Simulation summary

compound  space group  system  experimental value  functional  remark  result
lithium iron telluride Li₂FeTe₂  P-4m2, tetragonal  under biaxial strain of -0.5% in the (001) plane  -  GGA-PBE  not the ground state  strain perpendicular to the (001) plane 0.478 %
Ni-In compound Ni₂In₃  P-3m1, trigonal  -  formation enthalpy = -103.6 kJ/mol (298.15 K, experimental value quoted from Schmid)  GGA-PBE  -  formation energy -0.17 eV atom⁻¹
TiMo3Ru4  Cmmm  on the lattice of TiNb3Ru4  -  GGA-PBE  -  ⟨d_NN⟩ 2.647 Å; Mo-site bond length averaged over the 14 nearest neighbours 2.928 Å
W-Pb compound WPb₂  P6₂22, hexagonal  -  -  r2SCAN meta-GGA  -  density of states at the Fermi level 0.518 states/eV per atom
tantalum niobium tungsten carbide Ta₂NbW₂C₅  R-3m, rhombohedral  at 10 GPa  -  RPBE  -  density of states N(E) averaged over approximately E_F ± 0.2 eV 0.312 states/eV per atom
tantalum niobium phosphide TaNbP₂  Pmm2, orthorhombic  Pmm2 chemical order, 12% hetero-pairs  -  GGA-PBE  -  energy difference ΔE with respect to the Pmm2 arrangement having 25% dissimilar-atom pairs 0.507 meV per atom
cobalt nickel titanium oxide CoNiTi₂O₆  R3, rhombohedral  +2.4% uniaxial strain parallel to [0001]  -  r2SCAN meta-GGA  not the ground state  magnetic moment per atom 0.50 μ_B/atom
indium nitride InN  -  -  bulk modulus = 126 GPa (powder)  r2SCAN meta-GGA  -  bulk modulus B_0 139 GPa
copper mercury carbide Cu₃HgC  Pm-3m, cubic  under biaxial strain of +1.2% in the (001) plane  -  MACE-MPA-0 (machine-learned potential)  -  volume 13.0 Å³ per atom
indium aluminum nitride In₂AlN₃  Imm2, orthorhombic  -1.2% uniaxial strain parallel to [001]  -  GGA-PBEsol  -  volume 13.6 Å³ per atom
Mg₂SiSe₆S  -  2D form, in-plane ε_xx = ε_yy = +0.75%  -  r2SCAN meta-GGA  doubtful: the cells may differ in a second way, such as a distortion that only some of them made, so their differences needn't come from the stated change  electron affinity 5.17 eV
Na3VO4  I-42m  +2.4% biaxial strain in the (001) plane  -  GW (G₀W₀@PBE)  -  calculated bandgap 6.45 eV
Ti-Al compound TiAl  P-6m2, hexagonal  -  -  r2SCAN meta-GGA  without LO-TO splitting  top zone-centre optical mode 353 cm-1
chromium iron nickel carbide Cr₃Fe₃Ni₂C₂  P-4m2, tetragonal  -  -  GGA-PBEsol  doubtful  density of states N(E) averaged over approximately E_F ± 0.2 eV 1.062 states/eV per atom; spin polarisation in the vicinity of the Fermi level -19.86 %; maximum spin magnetic moment on a single atom 1.661 μB
Fe-Pt-Pd-Ni compound FePtPdNi  Pmmm, orthorhombic  +3% (001) biaxial strain, out-of-plane dimension fixed  -  GGA-PBE  -  ⟨d_NN⟩ 2.705 Å; shortest Pd–neighbor distance in the first coordination shell 2.705 Å; largest Pd–ligand distance in the first coordination shell 2.767 Å
magnesium mercury fluoride Mg₃HgF₈  C2/m, monoclinic  -  -  GGA-PBEsol  -  formation energy -2.97 eV atom⁻¹
platinum zirconium selenide PtZrSe₄  P-3m1, trigonal  -  -  rev-vdW-DF2  -  calculated density 7.265 g/cc; ⟨d_NN⟩ 2.614 Å; unit-cell edge length a 3.762 Å; lattice parameter c 22.46 Å; Pt-site bond length averaged over the 6 nearest neighbours 2.532 Å
Pt2ZnSn  F-43m  -  -  PET-OMAD-S (machine-learned potential)  without LO-TO splitting  top zone-centre optical mode 163 cm-1
Ag2MnSnS4  I-42m  +1% biaxial strain in the (001) plane  -  GGA-PBEsol  -  magnetic moment per atom 0.62 μ_B/atom
L12 TiZn₃  Pm-3m, cubic  with the lattice vectors of VZn₃  -  PET-OMat-S (machine-learned potential)  -  minimum optical phonon frequency ω_min at the Γ point (imaginary modes negative) 158.0 cm-1
iron cobalt oxide Fe₃Co₂O₅  R-3m, rhombohedral  -  -  PET-OMat-S (machine-learned potential)  doubtful: it relaxed to a cell whose proportions differ from the given one's by over 8%; without LO-TO splitting  top zone-centre optical mode 523 cm-1
Co-Fe-Pd-Ni compound CoFePdNi₅  P4/mmm, tetragonal  -  -  AM05  -  magnetic moment per atom 1.03 μ_B/atom
B20 PtAl  -  -  -  optB88-vdW  -  volume 14.9 Å³ per atom
cubic Na₃SbSe₄  -  under biaxial strain of +1.2% in the (001) plane  -  HSE06 hybrid DFT  -  calculated bandgap 1.88 eV